{"formula": "VReS2Te2", "sg": "P-6m2, hexagonal", "case": "keeping the MoReS2Te2 lattice", "xc": "vdW-DF-C09", "DOS near E_F (about ±0.2 eV) [states/eV per atom]": 0.687, "spin polarization near the Fermi level [%]": -10.95, "maximum atom-resolved spin moment [Bohr magnetons]": 0.698}
{"formula": "Cs2BrI", "sg": "P4/mmm, tetragonal", "case": "-1.5% biaxial (001) strain at constant perpendicular cell length", "xc": "DFT (PBE)", "E_strain [meV per atom]": 1.989, "direction-averaged in-plane stress σ_ip (positive for tension) [GPa]": -0.454}
{"formula": "AuCu5Br6", "sg": "P3m1, trigonal", "xc": "DFT (PBEsol)", "ΔE_f [eV/atom]": -0.26}
{"formula": "GeSiO4", "sg": "Cmmm, orthorhombic", "case": "-1% [001] uniaxial strain", "xc": "DFT (PBEsol)", "lowest ω_opt(Γ) (< 0 if imaginary) [cm-1]": 171.1}
{"formula": "MgZnO2", "sg": "R-3m, rhombohedral", "case": "+2% [0001] uniaxial strain", "xc": "HSEsol", "calculated minimum direct band gap [eV]": 3.876, "measured": "MgZnO2 (alloy, P63mc): band gap 4.5 eV (film)"}
{"formula": "zinc-blende HgSe", "sg": "F-43m", "xc": "PBEsol+D3(BJ)", "atomic volume [Å³/atom]": 27.7, "measured": "volume 27.98 Å³/atom (diffraction)"}
{"formula": "NbW", "sg": "Cmmm, orthorhombic", "case": "pressure: 3 GPa", "xc": "PET-OMat-S (machine-learned potential)", "atomic volume [Å³/atom]": 16.9}
{"formula": "CuAlTe2", "sg": "P3m1, trigonal", "case": "(0001) biaxial strain, ε = -0.5%", "xc": "DFT (PBEsol)", "atomic volume [Å³/atom]": 26.9}
{"formula": "Co2CuAl", "sg": "P-6m2", "case": "on the lattice of Co2AgAl", "xc": "DFT (PBE)", "remark": "doubtful", "magnetic moment per atom [μB per atom]": 0.69}
{"formula": "wurtzite GaP", "xc": "DFT-LDA", "atomic volume [Å³/atom]": 20.1, "measured": "GaP (F-43m): volume 20.24 Å³/atom (diffraction)"}
{"formula": "MnFeCo6", "sg": "P4/mmm, tetragonal", "case": "pressure: 6 GPa", "xc": "DFT (PBE)", "magnetic moment per atom [μB per atom]": 0.70}
{"formula": "CuGa2Al3O8", "sg": "Cm, monoclinic", "xc": "DFT (PBE)", "remark": "doubtful: the gap is so narrow that the bands may be crossed or inverted", "calculated minimum direct band gap [eV]": 0.027}
{"formula": "BaMg2Bi2", "sg": "P-3m1, trigonal", "case": "(0001) biaxial strain, ε = -1.5%", "xc": "DFT (PBE)", "cell length a [Å]": 4.845, "lattice parameter c [Å]": 8.408, "volumetric mass density [g/cm3]": 5.866, "average nearest-neighbor distance [Å]": 3.082, "smallest first-neighbour distance of barium [Å]": 3.577, "d_max from Ba to its first coordination shell [Å]": 3.577, "measured": "unstrained BaMg2Bi2 (Al2CaSi2 type, P-3m1): density 5.95 g/cm³ (X-ray density); unstrained BaMg2Bi2 (P-3m1): a = 4.86, c = 8.22 Å (diffraction)"}
{"formula": "Pr2MnTiO6", "sg": "Fm-3m, cubic", "xc": "DFT (PBEsol)", "remark": "not the ground state", "maximum atom-resolved spin moment [Bohr magnetons]": 2.152}
{"formula": "PtSnO2", "sg": "R-3m, rhombohedral", "xc": "DFT (PBEsol)", "ΔE_f [eV/atom]": -0.70}
{"formula": "Mg2ZnO3", "sg": "P-3m1, trigonal", "xc": "r2SCAN meta-GGA", "static dielectric constant": 13.5}